1. CrNi4 (I4/m): DFT-HSE06 V/N 10 Å3/atom
2. Au2Cu (I4/mmm): DFT-r2SCAN V/N 16 Å3/atom
3. RhAuCuZn (Pmmm): DFT-PBEsol V/N 14 Å3/atom
4. TiVB4 (P6/mmm): DFT-PBEsol V/N 8 Å3/atom
5. Ta10NiIr (P-1): N12 V/N 17 Å3/atom
6. SrCuO2 (Cmcm): PET-OMAD-S (machine-learned potential) V/N 14 Å3/atom
7. Rb3NbO4 (I4/mmm): DFT-PBEsol V/N 18 Å3/atom
8. ZnAl2O4 spinel (Fd-3m): DFT-HSE06 V/N 9 Å3/atom [expt.: volume = 9.44 Å³/atom (diffraction)]
9. 3R-molybdenum disulphide (R3m), +3% uniaxial strain along [11-20]: r²SCAN+D3(BJ) V/N 18 Å3/atom [expt.: unstrained MoS2 (R3m): volume = 17.68 Å³/atom (diffraction)]
10. Cs2WO4 (cesium tungstate) (I-42m): HSE12 V/N 33 Å3/atom
11. Ti4Ga3 (P6/mmm): rMS-RPBEl V/N 16 Å3/atom
12. TiNb5 (Cmmm): DFT-PBEsol V/N 17 Å3/atom
13. Cs4ZnSb2 (R-3m): DFT-HSE06 V/N 54 Å3/atom
14. Mg4La2ZnHg3 (Amm2): PET-OMat-S (machine-learned potential) V/N 25 Å3/atom
15. CrCu5 (P4/mmm): DFT-PBEsol (remark: not the ground state; doubtful) V/N 11 Å3/atom
16. SiSn (R-3m), +0.5% uniaxial strain along [0001]: OFR2 V/N 27 Å3/atom
17. L12 TiPt3, at 4 GPa: MS-PBEl V/N 15 Å3/atom [expt.: TiPt3 (Pm-3m) at ambient pressure: volume = 14.80 Å³/atom (diffraction)]
18. Au7Sn (Fm-3m): HSE12s V/N 18 Å3/atom
19. La2FeCoO6 (R-3): r²SCAN+rVV10 V/N 11 Å3/atom
20. InGa2AlP4 (R3m): DFT-PBEsol V/N 21 Å3/atom
21. ZrAuGa (P6_3mc): DFT-r2SCAN V/N 19 Å3/atom
22. Sc3S4 (I4/mmm), -1.6% biaxial strain in the (100) plane: BEEF-vdW V/N 19 Å3/atom
23. RbLiZnO2 (I-4m2): SevenNet-0 (machine-learned potential) V/N 15 Å3/atom
24. rock-salt ScN (Fm-3m): DFT-PBEsol V/N 11 Å3/atom [expt.: volume = 10.94 Å³/atom (diffraction)]